Compound  Space group  System  expt.  Theory  Remark  Result
inverse perovskite La3InN  -  at 1 GPa  -  PBE+D3  -  lowest ω_opt(Γ) (< 0 if imaginary) 74.79 cm-1
Cd3HgZnS5  Cm  -  -  MACE-MPA-0 (machine-learned potential)  without LO-TO splitting  ω_max(Γ) 285 cm-1
HfTi2Si2  #139  -2.4% biaxial strain in the (110) plane  -  DFT (PBE)  -  calculated E_gap 0.00 eV
hexagonal BN  -  -2.4% biaxial strain in the (0001) plane  -  DFT-LDA  -  CBM effective mass 0.51 m₀
ordered Cd0.5Hg0.5Te  #156  +0.5% biaxial strain in the (0001) plane  -  DFT (PBEsol)  -  strain energy per atom 0.334 meV atom⁻¹; ⟨σ∥⟩ (tension positive) 0.367 GPa
W2B  #140  -  volume = 12.26 Å³/atom (diffraction)  SevenNet-l3i5 (machine-learned potential)  -  volume 12.5 A^3/atom
WSe2  -  ultrathin sheet, +1% biaxial strain in its plane  -  r2SCAN meta-GGA  -  VBM depth below vacuum 5.39 eV
ordered Sn0.25Si0.75  #166  on the lattice of GeSi3  -  DFT-LDA  -  elastic stiffness coefficient c44 34.59 GPa; Voigt-Reuss-Hill Poisson ratio ν_VRH 0.356; aggregate compressional wave velocity VP 6.535 km/s; polycrystalline transverse sound velocity 3.093 km/s; elastic Debye temperature θD 379.7 K
SnGeSiO6  #3  -  -  DFT (PBEsol)  -  CBM effective mass 0.49 m₀
ordered Sc0.5In0.5N  #156  -  -  PET-MAD-S 1.6 (machine-learned potential)  -  elastic stiffness coefficient c44 100.6 GPa; Voigt-Reuss-Hill Poisson ratio ν_VRH 0.244; aggregate compressional wave velocity VP 7.392 km/s; polycrystalline transverse sound velocity 4.301 km/s; elastic Debye temperature θD 622.4 K
Ga3Li  Pm-3m  -0.8% biaxial strain in the (111) plane  -  DFT (PBE)  -  unit-cell edge length a 4.073 Å; D_calc 5.310 g/cc; average distance from each atom to its closest neighbor 2.863 Å; shortest Li nearest-neighbour distance 2.863 Å; longest center-to-vertex distance in the Li coordination polyhedron 2.897 Å; out-of-plane strain normal to (111) 0.949 %
rock-salt EuTe  #225  -  -  DFT (PBE)  doubtful  DOS near EF (about ±0.2 eV) 0.611 states/eV per atom; spin polarisation near the Fermi level 86.64 %
CaSnO2S  P4/mmm  -  -  DFT (PBE)  -  bulk modulus B0 97 GPa
ZrSnTe4  -  ultrathin sheet  -  DFT (PBE)  -  DOS near EF (about ±0.2 eV) 0.357 states/eV per atom; average in-plane Young's modulus of the sheet 31.07 N/m
ScFeGe  #189  -0.8% uniaxial strain along [0001]  -  DFT (PBE)  -  magnetic moment per atom 0.59 μ_B/atom
Cd2In2O5  P63/mmc  -  -  DFT (PBE)  -  bulk modulus B0 116 GPa
SiPBr  #46  -  -  DFT-LDA  doubtful  hole effective mass mh* harmonically averaged over directions 0.976 m₀
Fe2GaP  P21  +4.5% biaxial strain in the (001) plane  -  DFT-LDA  -  magnetic moment per atom 0.53 μ_B/atom
LiRhAl2  Fm-3m  -  volume = 13.35 Å³/atom (diffraction)  PET-OMAD-S (machine-learned potential)  -  volume 13.3 A^3/atom
ordered W0.5Mo0.5C  #25  -  -  r2SCAN meta-GGA  -  DOS near EF (about ±0.2 eV) 0.171 states/eV per atom; mean carrier speed at the Fermi energy 5.178 10⁵ m/s
ordered In0.5Ga0.5Te  #166  -  -  DFT (PBEsol)  -  DOS near EF (about ±0.2 eV) 0.418 states/eV per atom; mean carrier speed at the Fermi energy 9.363 10⁵ m/s; directionally averaged bare plasma frequency 6.602 eV; Drude plasma frequency for light polarized in the basal plane 6.677 eV; bare c-axis plasma frequency ωp,c 6.450 eV; orientationally averaged ρλ figure of merit 12.08 10⁻¹⁶ Ω m²
W3Mo  C2/m  R-3m order  -  SCAN  doubtful: it includes the strain energy of another functional's geometry  configurational energy (P2/m ordering taken as zero) -0.359 meV atom⁻¹
ordered Ga0.6Al0.4As0.6Sb0.4  #160  -  -  PET-OMat-S (machine-learned potential)  -  formation energy from the elements -0.25 eV atom⁻¹
Cu2InScO4  #164  -  -  DFT (PBEsol)  doubtful  low-frequency dielectric constant 11.5
K2SnF6  P-3m1  -  -  DFT (PBE)  -  elastic stiffness coefficient c33 35.12 GPa; elastic stiffness coefficient c44 5.29 GPa; Voigt-Reuss-Hill Poisson ratio ν_VRH 0.332; aggregate compressional wave velocity VP 3.260 km/s; polycrystalline transverse sound velocity 1.635 km/s; elastic Debye temperature θD 214.1 K
K2TaNbO6  R3m  -  -  DFT (PBE)  -  volume 13.2 A^3/atom
MgCdBr4  -  sheet  -  r2SCAN meta-GGA  -  VBM depth below vacuum 7.56 eV
ordered Mg0.25Cd0.75Se  #38  +1.5% uniaxial strain along [100]  -  r2SCAN meta-GGA  -  hole effective mass mh* harmonically averaged over directions 0.361 m₀; strain energy per atom 0.754 meV atom⁻¹; applied uniaxial stress (σ > 0 for tension) 0.668 GPa
ordered Ta0.5Nb0.5N  #156  -  -  rSCAN  -  DOS near EF (about ±0.2 eV) 0.231 states/eV per atom; mean carrier speed at the Fermi energy 3.366 10⁵ m/s
rutile SnO2  -  -  shear modulus = 101.8 GPa (single crystal, average of measured elastic constants), Young's modulus = 263 GPa (298 K), C11 = 261.7 GPa (single crystal), C12 = 177.2 GPa (single crystal), C13 = 155.5 GPa (single crystal)  DFT (PBE)  -  G_Hill 84.00 GPa; VRH-averaged elastic modulus E 216.6 GPa; elastic stiffness coefficient c11 208.8 GPa; elastic stiffness coefficient c12 139.8 GPa; elastic stiffness coefficient c13 127.2 GPa
Pd4Se  #114  -1% biaxial strain in the (001) plane  -  r2SCAN meta-GGA  -  DOS near EF (about ±0.2 eV) 0.457 states/eV per atom; strain energy per atom 1.394 meV atom⁻¹; ⟨σ∥⟩ (tension positive) -1.324 GPa
ordered Ga0.25Al0.75N  #156  -  -  r2SCAN meta-GGA  doubtful: it includes the strain energy of another functional's geometry  formation energy from the elements -1.35 eV atom⁻¹